{"compound": "C40 TaGe2", "experiment": "volume 15.79 Å³/atom (diffraction)", "method": "RPBE", "volume [Å³ per atom]": 16.7}
{"compound": "Li2TaSbO6", "space_group": "C2/m", "method": "r2SCAN0", "computed smallest direct gap [eV]": 6.216}
{"compound": "CSi3", "space_group": "P3, no. 143", "method": "GGA-PBE", "hole mass (harmonic mean over directions) [m_e]": 0.444}
{"compound": "Cs2AlGaS4", "space_group": "C2", "system": "-2.4% biaxial strain in the (001) plane", "method": "r²SCAN", "lattice constant a [Å]": 7.338, "lattice constant b [Å]": 12.07, "lattice constant c [Å]": 5.868, "density [g/cm³]": 3.380, "mean distance to the nearest neighbour [Å]": 2.596, "shortest distance from Al to its first shell of neighbours [Å]": 2.256}
{"compound": "B2 ZnY", "experiment": "formation enthalpy -89.79 kJ/mol (powder, 298 K, zinc vapour pressure by dew point)", "method": "SevenNet-l3i5 (machine-learned potential)", "formation energy [eV per atom]": -0.38}
{"compound": "La2MgGe2", "space_group": "P4/mbm, no. 127", "system": "uniaxial [110] strain of -1%", "method": "PET-OMat-S (machine-learned potential)", "volume [Å³ per atom]": 26.0}
{"compound": "ZnCuSn2O6", "space_group": "Cm", "method": "GGA-PBE", "volume [Å³ per atom]": 13.7}
{"compound": "Mn4CP2", "space_group": "P-62m", "method": "GGA-PBE", "net magnetic moment [μB per atom]": 1.02}